ZnInGaS4 (I-4), on the lattice of ZnInGaSe4
functional: PET-OMAD-S (machine-learned potential)
remark: without LO-TO splitting
highest phonon wavenumber at q = 0 (without LO–TO splitting): 309 cm^-1

rhombohedral Nb2V3Fe (#166), -1.5% (0001) biaxial strain
functional: DFT-r2SCAN
remark: without LO-TO splitting
highest phonon wavenumber at q = 0 (without LO–TO splitting): 415 cm^-1

tetragonal CaCrMnP2 (#119), -3% (100) biaxial strain
functional: PET-OMat-S (machine-learned potential)
lowest Γ-point phonon frequency excluding acoustic modes (imaginary reported as negative): 195.0 cm^-1

orthorhombic Al2SSe2 (#44)
functional: AFQMC
E_coh: 4.208 eV atom⁻¹

orthorhombic Mg3RhGa2 (#71), uniaxial [100] strain of +2%
functional: DFT-r2SCAN
V/N: 17.9 A^3/atom

rock-salt ScS (#225), uniaxial [001] strain of -2.25%
functional: DFT-r2SCAN
remark: without LO-TO splitting
highest phonon wavenumber at q = 0 (without LO–TO splitting): 364 cm^-1

cubic W3Hg (#223)
functional: HISS
calculated band gap: 0.00 eV

tetragonal CaAuRuSi2 (#119)
functional: DFT-HSE06
elastic stiffness coefficient c33: 224.6 GPa
elastic stiffness coefficient c44: 81.39 GPa
ν_H: 0.243
longitudinal wave velocity of the polycrystalline aggregate: 5.610 km/s
S-wave velocity of the polycrystalline material: 3.269 km/s
Debye temperature from elastic constants: 418.5 K

orthorhombic CaAuLi (#44)
functional: DFT-PBEsol
remark: without LO-TO splitting
highest phonon wavenumber at q = 0 (without LO–TO splitting): 369 cm^-1

MnP-type PtGe (Pnma), +1.5% biaxial strain in the (100) plane
functional: HSE12s+SOC
average DOS within approximately ±0.2 eV of the Fermi level: 0.208 states/eV per atom
elastic strain energy: 5.362 meV/atom
mean in-plane stress σ_∥ (positive = tensile): 3.531 GPa

tetragonal CoSi2 (#123)
functional: DFT-r2SCAN
total magnetic moment per atom: 0.17 μB per atom

chalcopyrite CuAlSe2 (I-42d), -2% biaxial strain in the (100) plane
functional: optB86b-vdW
calculated band gap: 1.09 eV
lab value: unstrained CuAlSe2 (chalcopyrite, I-42d): band gap 2.71 eV

tetragonal CdGa2S4 (#111)
functional: DFT-PBEsol
effective mass of electrons: 0.21 mₑ
lab value: CdGa2S4 (I-4): electron mass 0.19 m_e (single crystal, in the basal plane, 10 K, analysis of measured exciton spectra)

cubic MgPtCu4 (#216)
functional: TPSS
calculated band gap: 0.00 eV

triclinic C2INO (#2), pressure: 8 GPa
functional: PET-OMat-S+D3(BJ) (machine-learned potential)
lowest Γ-point phonon frequency excluding acoustic modes (imaginary reported as negative): 74.95 cm^-1

Ti4MoWAl6 (C2/m), +0.8% uniaxial strain along [010]
functional: DFT-r2SCAN
average DOS within approximately ±0.4 eV of the Fermi level: 0.576 states/eV per atom
elastic strain energy: 0.328 meV/atom
σ (uniaxial, tension positive): 1.179 GPa

orthorhombic SrRuNi (#74)
functional: DFT-r2SCAN
average DOS within approximately ±0.2 eV of the Fermi level: 0.881 states/eV per atom

monoclinic Ag2Al2Se3S (#5)
functional: DFT (LDA)
orientationally averaged effective hole mass (harmonic average): 0.384 mₑ
VRH shear modulus G: 18.17 GPa
E_Hill: 48.93 GPa
maximum phonon frequency at Γ (simulation cell): 421.4 cm^-1
energy relative to the composition-weighted average of AgAlSe2 and AgAlS2 in their I-42d forms: 2.543 meV/atom
ν_H: 0.346

LaPdSn (P-62m), +1.5% uniaxial strain along [11-20]
functional: DFT-PBEsol
remark: without LO-TO splitting
highest phonon wavenumber at q = 0 (without LO–TO splitting): 173 cm^-1

orthorhombic Hf4N4AtBr3 (#42)
functional: r2SCAN+D3(BJ)
V/N: 22.4 A^3/atom

trigonal Sn5Ge4Si3 (#156)
functional: PET-OMAD-S (machine-learned potential)
V/N: 26.6 A^3/atom

orthorhombic NaLi2Zr3Rh3Sn3 (#44), pressure: 3 GPa
functional: DFT-r2SCAN
calculated band gap: 1.49 eV

tetragonal Sc2RuPt (#123)
functional: PBEsol+DMFT
largest screened d-shell local moment in the paramagnetic phase: 0.049 Bohr magnetons
largest unscreened (instantaneous) d-shell local moment: 1.419 Bohr magnetons
quasi-particle mass in units of the bare band mass: 1.013

zinc-blende BP (F-43m), -3.6% biaxial strain in the (111) plane
functional: r2SCAN+D3(BJ)
V/N: 10.8 A^3/atom
lab value: unstrained BP (F-43m): volume 11.77 Å³/atom (diffraction)